Simulation summary

YCo$_3$B$_2$ (No. 191) by r2SCAN+rVV10 => longitudinal speed of sound 7.33 km/s, transverse speed of sound 4.37 km/s, Debye temperature 653 K; vs experimental value: Debye temperature = 573 K (calorimetric, specific heat)
delta-YH2 (Fm-3m) by BEEF-vdW => volume 12 Å³/atom; vs experimental value: volume = 11.71 Å³/atom (diffraction)
fluorite-type lanthanum dihydride (No. 225) by PBE => lattice constant a 5.659 Å; vs experimental value: a = 5.66 Å (fcc, approximate value, X-ray diffraction)
chalcopyrite ZnGeAs2 (I-42d) by vdW-DF-cx => formation energy -0.1 eV/atom; vs experimental value: formation enthalpy = -73.2 kJ/mol, or -0.19 eV/atom
Cu$_2$MnAl Heusler alloy by B3LYP => spin moment of Mn 3.90 μB; vs experimental value: ordered moment = 3.7 μB (for Mn, 77 K, neutron diffraction)
nickel tungstate (No. 13) by optB88-vdW => lattice constant a 4.575 Å, lattice constant b 5.687 Å, lattice constant c 4.942 Å, cell angle β 89.90 degrees; vs experimental value: a = 4.599, c = 4.907 Å (monoclinic wolframite, diffraction, on the paper's own axes)
Ba$_3$Dy$_2$P$_4$S$_{16}$ (No. 60) by PBEsol (remark: 4f levels left out) => calculated band gap 2.3 eV
wolframite-type MgWO4 (P2/c) by vdW-DF2 => elastic constant C33 262 GPa, elastic constant C44 64.7 GPa, elastic constant C66 31.5 GPa
T′-phase neodymium cuprate by r2SCANh (remark: 4f moments left out) => spin moment of Cu 0.61 μB; vs experimental value: ordered moment = 0.4 μB (single crystal, for Cu, 78 K, neutron diffraction)
CsCl-type TmCd by PBE+D3 => isotropic shear modulus 30.8 GPa, isotropic Young's modulus 80.1 GPa, isotropic Poisson's ratio 0.300, elastic constant C11 86.1 GPa, elastic constant C12 57.1 GPa, elastic constant C13 57.1 GPa
Ag5IO6 (R-3c), on the r2SCAN structure by DD-r2SCANH (remark: without spin–orbit coupling, which may invert its bands) => calculated band gap 1.4 eV; vs experimental value: band gap = 1.4 eV (optical)
cobalt triphosphide skutterudite by revTPSS => isotropic shear modulus 122 GPa, isotropic Young's modulus 292 GPa, isotropic Poisson's ratio 0.194, elastic constant C11 337 GPa, elastic constant C12 70.1 GPa, elastic constant C13 70.1 GPa
vacancy-ordered double perovskite Cs2SnBr6 (Fm-3m) by HSE06+D3 => calculated band gap 2.5 eV
CsYHgSe$_3$ (No. 63) by PBE => calculated band gap 1.4 eV; vs experimental value: band gap = 2.54 eV (single crystal, (001) face, single-crystal optical absorption)
Tl$_2$Cu$_2$SnS$_4$ (No. 72) by rev-vdW-DF2 => lattice constant a 5.308 Å, lattice constant b 11.421 Å, lattice constant c 13.530 Å; vs experimental value: a = 5.379, b = 11.268, c = 13.413 Å (175 K, diffraction, on the paper's own axes)
Nb$_2$AlC MAX phase by HSEsol (remark: without LO-TO splitting) => highest zone-center phonon frequency 678 cm-1
gold(I) iodide (No. 138) by vdW-DF3-opt2 => lattice constant a 4.258 Å, lattice constant c 13.999 Å; vs experimental value: a = 4.355, c = 13.709 Å (295 K, synchrotron powder XRD)
TiRh$_3$ (No. 221) by r2SCAN+D3 => lattice constant a 3.802 Å; vs experimental value: a = 3.823 Å (73 to 80 at% Rh, annealed 1500 C)
Mn5Si3-type Y$_5$Si$_3$ by PET-OMATPES (a learned potential that was trained on r2SCAN), at its own relaxed structure and not DFT's => volume 25 Å³/atom
magnetite (iron(II,III) oxide) (No. 227) by PBEsol, Reuss's bound at 300 K, on the crystal relaxed again in that => bulk modulus 176 GPa; vs experimental value: bulk modulus = 183 GPa (magnetite, static compression)
Cr2(SO4)3 (R-3) by PET-OMATPES (a learned potential that was trained on r2SCAN), at its own relaxed structure and not DFT's => volume 12 Å³/atom; vs experimental value: volume = 12.30 Å³/atom (diffraction)
perovskite KCoF3 (Pm-3m) by revPBE+D3 (remark: in its own antiferromagnetic order) => net magnetic moment 0.0 μB/atom
CuSiO3·H2O (R-3) by r2SCAN0 => calculated band gap 5.4 eV; vs experimental value: band gap = 3.8 eV (rhombohedral dioptase, hexahydrate, powder, 300 K, UV-VIS reflectance)
rock-salt europium telluride by PBEsol (remark: without LO-TO splitting) => highest zone-center phonon frequency 123 cm-1; vs experimental value: EuTe (Fm-3m): highest zone-centre phonon = 109.5 cm⁻¹ (film, 5 K, far-infrared transmission)
lanthanum zirconate pyrochlore by r2SCANh => calculated least direct gap 5.45 eV
zirconium tungstate (No. 198) by revTPSS => volume 18 Å³/atom; vs experimental value: volume = 17.44 Å³/atom (diffraction)
YNiGe$_3$ (No. 65) by r2SCAN+D3 => longitudinal speed of sound 5.47 km/s, transverse speed of sound 3.22 km/s, Debye temperature 407 K; vs experimental value: Debye temperature = 236 K (from the heat capacity, on a single crystal)
zinc tungstate (No. 13) by B3LYP (remark: without LO-TO splitting) => highest zone-center phonon frequency 904 cm-1; vs experimental value: highest zone-centre phonon = 906 cm⁻¹ (Raman spectroscopy)
zinc-blende cadmium telluride by PBE => electronic permittivity 9.05; vs experimental value: electronic permittivity = 7.25 (zincblende)
γ-InSe (R3m) by AM05 (remark: it relaxed far from the starting structure) => formation energy -0.5 eV/atom; vs experimental value: formation enthalpy = -118 kJ/mol (rhombohedral, 298 K)
BaSm2CuO5 (Pnma) by r2SCAN+rVV10 => lattice constant a 12.325 Å, lattice constant b 5.739 Å, lattice constant c 7.252 Å; vs experimental value: a = 12.405, b = 5.744, c = 7.283 Å (diffraction, on the paper's own axes)
chalcopyrite CuInS2 (I-42d) by revPBE => longitudinal speed of sound 4.53 km/s, transverse speed of sound 2.37 km/s, Debye temperature 276 K; vs experimental value: Debye temperature = 264 K (chalcopyrite)